Computed values

When rock-salt CaO [Fm-3m] is calculated with revTPSS (remark: without LO-TO splitting), the ω_max(Γ) is 277 cm-1. As measured, CaO (Fm-3m) has a highest zone-centre phonon of 295 cm⁻¹ (infrared dielectric response). We ran DFT-LDA on tetragonal zircon BiVO4 [I41/amd] and found that its effective isotropic shear modulus μ is 37.7 GPa, its polycrystalline Young's modulus E is 103 GPa, its aggregate Poisson's ratio is 0.371, its elastic constant C11 is 221 GPa, its elastic constant C12 is 50.8 GPa and its elastic constant C13 is 95.7 GPa. We ran G0W0@r2SCAN, plus r2SCAN's shift by spin-orbit coupling on tetragonal Pb4Ga4GeS12 [P-421c, #114] (on the r2SCAN structure) and found that its calculated direct gap Eg^dir is 3.27 eV. In the lab, it shows a band gap of 2.35 eV (tetragonal, approximate). We ran BLYP on rock-salt PbSe [Fm-3m, #225] and found that its highest zone-centre mode frequency (LO/TO splitting included) is 128 cm-1 and its long-wavelength LO phonon frequency ωLO is 128 cm-1. Experiment gives PbSe (Fm-3m) a zone-centre LO phonon of 135 cm⁻¹ (Raman scattering). When half-Heusler TiCoSb [F-43m, #216] is calculated with OFR2, the longitudinal sound velocity is 5.90 km/s, the transverse sound velocity vt is 3.29 km/s and the Debye temperature θD is 428 K. When it is measured, the longitudinal speed of sound is 5.691 km/s (half-Heusler, ceramic), the transverse speed of sound is 3.237 km/s and the Debye temperature is 417 K (half-Heusler, from elastic constants, sound velocity measurement). When inverse spinel Fe2TiO4 [Imma, #74] is calculated with optB88-vdW, the lattice constant a is 5.846 Å, the b lattice parameter is 6.005 Å and the cell length c is 8.537 Å. We ran vdW-DF-cx on Tl6SeI4 [P4/mnc] and found that its lattice constant a is 9.060 Å and its cell length c is 9.631 Å. In the lab, it shows a = 9.178, c = 9.675 Å (diffraction). We ran mTASK on monoclinic K3SmAs2S8 [C2/c, #15] (on the r2SCAN+rVV10 structure) (remark: 4f levels left out) and found that its calculated band gap is 3.1 eV. Measurements on it find a band gap of 2.2 eV (UV/vis/NIR spectroscopy).